GGA-PBE gives monoclinic Si4Ge3 [C2/m] a d_avg (Si site to first-shell neighbours) of 3.003 angstrom.
r²SCAN predicts that bcc In has a mass density of 7.125 g cm⁻³, a mean nearest-neighbour (NN) spacing of 3.264 angstrom, a unit-cell parameter a of 3.768 angstrom and a ⟨d⟩ from the In site to its 8 NNs of 3.264 angstrom. Measurements on In (distorted ccp, I4/mmm) find a density of 7.31 g/cm³.
GGA-PBEsol predicts that orthorhombic Ga2ZrSc [Pmmm] (-2% biaxial strain in the (001) plane) has a mean atomic volume of 17.8 Å3/atom.
GGA-PBE gives rhombohedral TiNaNCl [R3m] (remark: doubtful: it includes the strain energy of another functional's geometry) a formation energy from the elements of -1.16 eV atom⁻¹.
r²SCAN predicts that TiV2 [Fd-3m] (-0.75% uniaxial strain along [111]) has a mean atomic volume of 14.9 Å3/atom.
HSE06@PBE predicts that orthorhombic ordered Mg0.25Zn0.75O [Amm2] (-1.2% uniaxial strain along [010]) has a calculated min. direct gap of 2.983 eV. Experimentally, Mg0.25Zn0.75O (alloy, P63mc) has a band gap of 3.83 eV (film, optical absorption).
GGA-PBEsol gives tetragonal PtBaSi3 [I4mm] (-1.5% uniaxial strain along [001], other dimensions held) an electronic density of states near the Fermi level (within about 0.2 eV) of 0.337 states/eV per atom, an E_strain of 2.609 meV atom⁻¹ and a uniaxial stress (+ tensile, − compressive) of -2.771 GPa.
GGA-PBEsol gives monoclinic ordered Sn1.5Ge1.5N4 [Pm] (-2% biaxial strain in the (001) plane) a mean atomic volume of 13.9 Å3/atom.
r²SCAN gives orthorhombic CrCu2OF4 [Cmcm] a calculated band gap on the k-point mesh, which may exceed the true gap (0 if below 0.1 eV) of 0.00 eV.
PBE0@PBE predicts that monoclinic ordered LiCl0.75Br0.25 [C2/m] (+2.4% biaxial strain in the (010) plane) has a calculated band gap of 7.25 eV.
GGA-PBE gives monoclinic CaHBO3 [P21/c] (-2% biaxial strain in the (001) plane) a mean atomic volume of 10.8 Å3/atom. Measurements on unstrained CaHBO3 (P21/c) find a volume of 10.61 Å³/atom (diffraction).
GGA-PBEsol predicts that monoclinic GeSn2N4 [P21/m] (+3% biaxial strain in the (001) plane) (remark: doubtful: the gap is so narrow that the bands may be crossed or inverted) has a calculated band gap of 0.06 eV.
RPBE gives SiO2 [P6222] (remark: doubtful) a direction-averaged hole mass mh (harmonic mean) of 3.040 m₀.
PBEsol+D3(BJ) predicts that rhombohedral ordered Hg0.5Zn0.5Se [R3m] (+2% biaxial strain in the (0001) plane) (remark: without LO-TO splitting) has a highest Γ-point phonon frequency of 229 1/cm.
GGA-PBEsol predicts that orthorhombic SnCdZn3Ag3 [Pmm2] (-1.6% biaxial strain in the (100) plane) has a maximum first-shell Sn–neighbour separation r_max of 3.341 angstrom and a relative change in the (100) interplanar spacing of 3.346 %.
DFT-LDA gives GaP [R-3m] (remark: doubtful: it includes the strain energy of another functional's geometry) a ΔE relative to the ZB phase of 127.0 meV atom⁻¹.
DFT-LDA predicts that CsCl-type RuZr (+1.2% biaxial strain in the (001) plane) has a mean atomic volume of 16.8 Å3/atom. In the lab, unstrained RuZr (Pm-3m) shows a volume of 17.21 Å³/atom (diffraction).
GGA-PBEsol predicts that monoclinic TiCe3O8 [C2/m] has a K0 of 200 GPa.
TPSS predicts that cubic Au [Fm-3m] has an electronic density of states near the Fermi level (within about 0.2 eV) of 0.283 states/eV per atom, a Fermi-surface average of vF of 13.48 10⁵ m/s, a G_VRH of 26.80 GPa, a Young's modulus E in the Hill approximation of 76.53 GPa, an elastic modulus C11 of 196.3 GPa and an elastic modulus C12 of 167.7 GPa. Experiment gives it a shear modulus of 27 GPa, a Young's modulus of 80 GPa (fcc, 293 K), a C11 of 186 GPa (fcc) and a C12 of 166 GPa (single crystal).
PET-OMat-S (machine-learned potential) gives monoclinic VTaO5 [P21/m] a mean atomic volume of 13.3 Å3/atom. Measurements on VTaO5 (Pnma) find a volume of 16.19 Å³/atom (diffraction).
SevenNet-l3i5 (machine-learned potential) gives stannite SnCdCu2S4 a formation energy from the elements of -0.42 eV atom⁻¹.
GGA-PBE predicts that tetragonal ZnCu2Ni [P4/mmm] (at 4 GPa) has a unit-cell parameter a of 3.575 angstrom, a cell parameter along the c axis of 3.675 angstrom, a mass density of 8.881 g cm⁻³, a mean nearest-neighbour (NN) spacing of 2.528 angstrom, a minimum distance from Ni to its nearest neighbors of 2.528 angstrom and a maximum first-shell Ni–neighbour separation r_max of 2.563 angstrom. Experimentally, ZnCu2Ni (P4/mmm) at ambient pressure has a = 3.635, c = 3.635 Å (diffraction).
WC predicts that orthorhombic Zn3CaO4 [Amm2] has an electron band mass of 0.24 m₀.
SCAN gives trigonal PtSnS2Se2 [P-3m1] an electronic density of states near the Fermi level (within about 0.2 eV) of 0.069 states/eV per atom.